DFT results

compound  symmetry  system  method  result  measured
Ga4Al3AsSb6  Cm  In substituting for Ga (site 3 of 4), site fraction 1/12  DFT (r2SCAN)  lattice constant a 7.498 Å; lattice constant b 4.317 Å; lattice constant c 24.80 Å; mean distance from the doped site to its 4 nearest neighbours 2.788 Å; change in volume per atom 0.982 %  -
orthorhombic copper zinc silicon sulfide  -  -  DFT (r2SCAN)  lattice constant a 7.312 Å; lattice constant b 6.410 Å; lattice constant c 6.115 Å  a = 7.437, b = 6.4, c = 6.139 Å (single crystal, 296 K, single-crystal X-ray diffraction, on the paper's own axes)
TiNi3Zn2 intermetallic  P-3m1  Cu substituting for Zn (site 1 of 3), site fraction 1/12  DFT (r2SCAN)  lattice constant a 4.084 Å; lattice constant c 9.979 Å; mean distance from the doped site to its 8 nearest neighbours 2.522 Å; change in volume per atom -0.370 %  -
CaTlTeI  R3m  -  r2SCAN+rVV10  lattice constant a 4.510 Å; lattice constant c 25.33 Å  -